Compound	Symmetry	Case	Theory	Shear modulus [GPa]	Young's modulus [GPa]	observed
VRh3Ge2	Pmn21	-	r2SCAN	62	167	-
orthorhombic Rb5Mn6F17	Immm, No. 71	-	r²SCAN+U	28	73	-
tetragonal HfAg	P4/nmm, No. 129	spin-unpolarized	r2SCAN	45	120	-
orthorhombic HfTa2Os2B2	Cmmm, No. 65	-	r2SCAN	163	411	-
tetragonal KRu2As2	I4/mmm, No. 139	-	r²SCAN+rVV10	25	64	-
rhombohedral Rb5CuP2	R-3m, No. 166	-	r²SCAN+rVV10	8	21.3	-
EuBeSi	I41md	-	r2SCAN	37	94	-
ZrRhGe	Pnma	-	r2SCAN	86	223	-
hexagonal SmCo3B2	P6/mmm, No. 191	spin-unpolarized	PBE	116	292	-
NaLiSiO3	Cc	-	r2SCAN	44.9	112	-
tetragonal LaRuSi	P4/nmm, No. 129	-	r2SCAN	41	103	-
tetragonal SrAu2F8	I422, No. 97	-	r2SCAN	13	34	-
AgAu2I3	Cmc21	-	r²SCAN+rVV10	4	12	-
orthorhombic EuTa2NbO6	Immm, No. 71	-	r2SCAN	105	268	-
high-temperature hexagonal BaAl2O4	-	-	r2SCAN	40	105	-
trigonal LiHgZr2Te4	P-3m1, No. 164	-	r2SCAN	12	31	-
AgCuSe	P212121	-	r²SCAN+rVV10	19	51	-
rhombohedral BiInTe2	R-3m, No. 166	-	r²SCAN+rVV10	25	61	-
ThCr2Si2-type BaPd2As2	-	-	r2SCAN	36	92	-
tetragonal TiHg	P4/mmm, No. 123	-	PBE	49	128	-
trigonal Li3EuSb2	P-3m1, No. 164	-	r²SCAN+rVV10	22	55	-
MgBeO2	Pna21	-	r2SCAN	81.1	209	-
NbO	Pm-3m	-	PBE	148.9	371	-
LaSF	P4/nmm	-	r²SCAN+rVV10	49	127	-
tetragonal Si5B2Se	I-42m, No. 121	-	PBE	71	173	-
hexagonal Ta2CAs	P6_3/mmc, No. 194	-	r2SCAN	109	281	-
rhombohedral MgTi2SnO6	R-3, No. 148	-	r2SCAN	29	71	-
monoclinic MoAs2	C2/m, No. 12	-	r2SCAN	95.3	236	-
RhZn3	I4/mmm	no spin	r2SCAN	49	132	-
hexagonal W3Re4B3	P6_3mc, No. 186	-	r2SCAN	160	419	-
zinc-blende HgSe	F-43m	-	r²SCAN+rVV10	12.6	34.9	shear modulus 14.8 GPa (isotropic average of measured elastic constants)
tetragonal ZrCuSi2	P4/nmm, No. 129	-	r2SCAN	92.7	227	-